PET-OMAD-S (machine-learned potential) predicts that Ag$_{3}$Au$_{3}$Pt$_{2}$ (Fmmm, #69) has a heat of formation of 0.00 eV atom⁻¹.

PBEsol predicts that CuHg$_{2}$InS$_{4}$ (Cm, #8) has a heat of formation of -0.33 eV atom⁻¹.

PBEsol gives Al$_{4}$GaInN$_{6}$ (Cm, #8) a heat of formation of -1.03 eV atom⁻¹.

PET-OMat-S (machine-learned potential) predicts that CuIrLa (P$\bar{6}$m2, #187) has a heat of formation of -0.40 eV atom⁻¹.

vdW-DF-cx predicts that VWCN (R-3m) (remark: doubtful: it includes the strain energy of another functional's geometry) has a heat of formation of -0.41 eV atom⁻¹.

PET-OMAD-S (machine-learned potential) gives C$_{5}$Ge$_{3}$Ti$_{2}$ (R3m, #160) a heat of formation of 0.20 eV atom⁻¹.

r2SCAN gives Pt$_{4}$S$_{3}$Se$_{3}$Te$_{2}$ (P3m1, #156) (remark: doubtful: it includes the strain energy of another functional's geometry) a heat of formation of -0.40 eV atom⁻¹.

PET-OMAD-S (machine-learned potential) predicts that CsKS (P4$_{2}$/mmc, #131) has a heat of formation of -1.04 eV atom⁻¹.

revTPSS gives CuTiZr (Imma, #74) (remark: doubtful: it includes the strain energy of another functional's geometry) a heat of formation of -0.02 eV atom⁻¹.

r2SCAN predicts that Cs3RbAu4 (Pm-3m) has a heat of formation of -0.30 eV atom⁻¹.

rVV10 gives NaAlO2 (I-42d) a heat of formation of -2.78 eV atom⁻¹. In experiments on NaAlO2 (Pna21), the formation enthalpy is -1130 kJ/mol (298 K, thermochemical tables).

PBEsol gives ordered Li$_{0.5}$K$_{1.5}$S (P$\bar{4}$m2, #115) a heat of formation of -1.02 eV atom⁻¹.